Computed values

According to vdW-DF3-opt1, PbMgSnHgTe4 (space group P2/m) has a density of states N(E) averaged over approximately EF ± 0.4 eV of 0.325 states/eV per atom.
According to PBEsol, Cr₂Ge₂STe₃ (space group R3m) has an atomic volume of 22.0 Å³/atom.
At the PBEsol level, Pb₂HfTiO₆ (space group Imm2) (at 4 GPa) shows a theoretical Eg of 1.46 eV.
At the PET-OMAD-S (machine-learned potential) level, VMo (space group Cmmm) shows an atomic volume of 14.1 Å³/atom.
At the r2SCAN+D3(BJ) level, P₃Cl (space group Cmc2₁) shows an atomic volume of 20.0 Å³/atom.
At the PBEsol level, La2SeO5 (space group Aem2) (at 8 GPa) (remark: without LO-TO splitting) shows an ω_max(Γ) of 811 cm^-1.
According to GFN1-xTB (tight binding), ScGa₆AlN₈ (space group P-42m) has an atomic volume of 12.4 Å³/atom.
According to PBEsol, SrTaIr₂Al (space group I-4m2) has a basal-plane ρλ of 15.75 10⁻¹⁶ Ω m², a ρλ product along [001] of 17.86 10⁻¹⁶ Ω m², a Poisson's ratio (Voigt–Reuss–Hill average) of 0.368, a longitudinal acoustic velocity (polycrystalline average) of 4.088 km/s, a polycrystalline transverse sound velocity of 1.869 km/s and a Debye temperature (elastic) of 232.2 K.
According to r2SCAN, Rb2O (space group P42/mnm) has an atomic volume of 30.3 Å³/atom. Measurements on Rb2O (Fm-3m) find a volume of 25.52 Å³/atom (diffraction).
According to TPSS, Pt₂CuAl (space group P4/mmm) has a density of states N(E) averaged over approximately EF ± 0.2 eV of 0.195 states/eV per atom and an avg. Fermi velocity vF of 6.370 10⁵ m/s.
According to HSE06, Rb₂Cs₂ThO₄ (space group C2/m) has a theoretical Eg of 2.87 eV.
At the r2SCAN level, InGa₃Sb₂As₂ (space group Amm2) shows an enthalpy of formation of -0.29 eV/atom.
At the PBEsol level, CuPt (space group Pmma) shows an enthalpy of formation of -0.09 eV/atom.
At the PBEsol level, Ca₂HfZrAs₄ (space group P2/m) shows a compression modulus of 78 GPa.
At the PBEsol level, Mg3ZnTe4 (space group P-43m) (+3% biaxial strain in the (111) plane) shows a lowest zone-center optical phonon frequency (negative if imaginary) of 54.38 cm^-1, a relative permittivity εr (electronic contribution, averaged over directions) of 6.398, a mean long-wavelength refractive index of 2.529 and a linear birefringence (e-ray index minus o-ray index) of -0.019.
At the MS1 level, NaSr₂LaSe₄ (space group P2/m) (-1% (001) biaxial strain) shows a theoretical direct gap Eg,dir of 1.934 eV.
According to LDA, BaCdSn (space group P6₃/mmc) has a density of states N(E) averaged over approximately EF ± 0.2 eV of 0.235 states/eV per atom.
According to PBEsol, Y2PtAg (space group P4/mmm) has a lowest zone-center optical phonon frequency (negative if imaginary) of 72.74 cm^-1, a phonon-limited basal-plane resistivity at 300 K of 22.14 μΩ-cm, a phonon contribution to the c-axis resistivity at 300 K of 23.99 μΩ-cm, an EPC constant λ of 0.593 and an electronic MFP λe (T = 300 K) of 4.572 nm.
According to PBEsol, CuPtSb (space group F-43m) has a density of states N(E) averaged over approximately EF ± 0.2 eV of 0.460 states/eV per atom, an avg. Fermi velocity vF of 8.781 10⁵ m/s, an orientationally averaged unscreened plasma frequency of 7.085 eV and a (ρλ)_avg over directions of 8.618 10⁻¹⁶ Ω m².
At the r2SCAN level, ScInN₂ (space group R-3m) (+1.6% (0001) biaxial strain) shows an out-of-plane strain ε⊥ for the (0001) orientation of -0.829 %.
According to r2SCAN, SnPbZn₂SeTe₃ (space group Pm) has a CBM effective mass of 0.25 m0.
According to HSE06, A15 V₃Ir (space group Pm-3n) (sheared by +2.25% between the [001] and [110] axes) (remark: without LO-TO splitting) has an ω_max(Γ) of 332 cm^-1.
According to r2SCAN+SOC, SrPdP (space group P6₃/mmc) has a density of states N(E) averaged over approximately EF ± 0.2 eV of 0.524 states/eV per atom.
At the HSE12s level, MgPb₂I₆ (space group C2/m) (+3% strain along [010], no Poisson relaxation) shows a theoretical direct gap Eg,dir of 3.360 eV.
According to WC, HfNb₂Rh₆Zn₃ (space group Immm) (remark: doubtful: it includes the strain energy of another functional's geometry) has an enthalpy of formation of -0.62 eV/atom.
According to CHGNet 0.3.0 (machine-learned potential), wolframite-type ScNbO₄ has an atomic volume of 12.1 Å³/atom.
At the PET-MAD-S 1.6 (machine-learned potential) level, Ga₃As₂Sb (space group Pmn2₁) shows an enthalpy of formation of -0.36 eV/atom.
According to LDA, MgCd₂ZnS₄ (space group P3m1) (remark: doubtful: it includes the strain energy of another functional's geometry) has an enthalpy of formation of -0.91 eV/atom.
At the PBEsol+DMFT level, Ti₆HfAl (space group P-6m2) (+0.5% (0001) biaxial strain) shows a highest long-lived on-site d-electron moment in the paramagnetic (PM) phase of 0.147 Bohr magnetons, a largest equal-time local magnetic moment of any d shell of 1.674 Bohr magnetons and a quasiparticle mass enhancement of 1.202.
According to vdW-DF-cx, SnSe₂ (space group R-3m) (at 6 GPa) has an atomic volume of 23.6 Å³/atom. Measurements on SnSe2 (P-3m1) at ambient pressure find a volume of 25.74 Å³/atom (diffraction).
According to BEEF-vdW, NbPt₃ (space group Pm-3m) (-0.5% (001) biaxial strain) (remark: without LO-TO splitting) has an ω_max(Γ) of 160 cm^-1.
According to r2SCAN, Na4ZnAs2 (space group R-3m) (-2.4% biaxial strain in the (0001) plane, other dimensions held) has an E_strain of 5.947 meV/atom and a mean biaxial stress (tension positive) of -1.572 GPa.